orthorhombic FrRbSb3 (Fmmm, #69), Sn-on-Sb substitution (Sn_Sb) (site 1 of 2), 1 in 18 by HSE06 -> energy of substitution 0.54 eV
monoclinic cobalt pyrophosphate (C2/m, #12), (110) surface, 5.0 Å film by r2SCAN -> highest spin magnetic moment among all atomic sites 2.611 Bohr magnetons
monoclinic Sn5S2Se8 (C2/m, #12), two-dimensional crystal, 2 layers by rev-vdW-DF2 -> calculated bandgap energy 0.64 eV; vs lab value: bulk SnS0.4Se1.6 (alloy, P-3m1): band gap 1.41 eV (300 K, piezoreflectance)
Bi3InSb2Te9, neutral Te vacancy (V_Te) (site 7 of 9) in a sheet, 30-atom cell by HSE06 -> ionization potential 5.01 eV
monoclinic bismuth disulfide (C2/m, #12) by rMS-RPBEl (remark: doubtful: it includes the strain energy of another functional's geometry) -> E_f -0.13 eV/atom
Rh5Zn (P4/mmm) by SevenNet-0 (machine-learned potential) -> bulk modulus K 194 GPa
chalcopyrite copper gallium sulfide, Hf-on-Cu substitution (Hf_Cu), 1 in 8 by HSE06 (remark: doubtful: the moment doesn't fit the electron count, so bands are partly filled on this k-mesh) -> calculated largest eigenvalue gap in the neighborhood of the Fermi level 1.668 eV, calculated HOMO-LUMO gap 0.000 eV, net μ_spin per cell 0.750 Bohr magnetons, highest spin magnetic moment among all atomic sites 0.469 Bohr magnetons; vs lab value: undoped CuGaS2 (I-42d): band gap 2.4 eV
CdMg3Te4 (Pmm2) by r2SCAN -> average electron effective mass 0.18 m_0
cubic KYRuH6 (F-43m, #216), neutral Y vacancy (V_Y), 72-atom cell, from the pure elements by vdW-DF2 (remark: doubtful: it includes the strain energy of another functional's geometry) -> E_form 6.47 eV
GaAlBAs3 (Cm), (010) surface, 5.6 Å film by sX-LDA -> calculated minimum direct band gap 0.896 eV
orthorhombic Zr3Ir2NiZnAl2 (Amm2, #38) by r2SCAN -> average volume per atom 16.7 Å^3/atom
orthorhombic Ni4GeSi3 (Pmn2_1, #31), (010) surface, 10.4 Å film by r2SCAN -> mean distance to the closest neighbouring atom 2.262 angstrom, film thickness (nucleus to nucleus) 9.482 angstrom, minimum nearest-neighbour distance 2.223 angstrom